Computed values

| Compound | Space group | Case | Theory | Remark | Result | experimental value |
|---|---|---|---|---|---|---|
| ordered NiGe0.5Si0.5 | Pmc21 | - | revTPSS | - | density of electronic states g(E) within roughly 0.2 eV on either side of the Fermi level 0.299 states/eV per atom | - |
| ordered AgI0.5Br0.5 | Imm2 | - | HSE06@PBE | - | calculated band-gap energy 1.69 eV | - |
| BiSbS3 | - | atomically thin sheet, -1.5% uniaxial strain in its plane, at right angles to a shortest lattice vector | DFT-PBEsol | doubtful | EA 5.20 eV | - |
| rhombohedral bismuth ferrite | R3c | +0.5% uniaxial strain along [11-20] | DFT-PBE | not the ground state | lattice parameter along the a axis 5.566 Å; c-axis lattice parameter 13.86 Å; crystal density 8.348 g/cm3; ⟨dNN⟩ 2.059 Å; shortest Bi–X distance (X in the first shell) 2.354 Å; maximum distance from Bi to its first-shell neighbors 2.484 Å | unstrained BiFeO3 (R3c): density = 8.37 g/cm³; unstrained BiFeO3 (R3c): a = 5.58, c = 13.872 Å (295 K, diffraction) |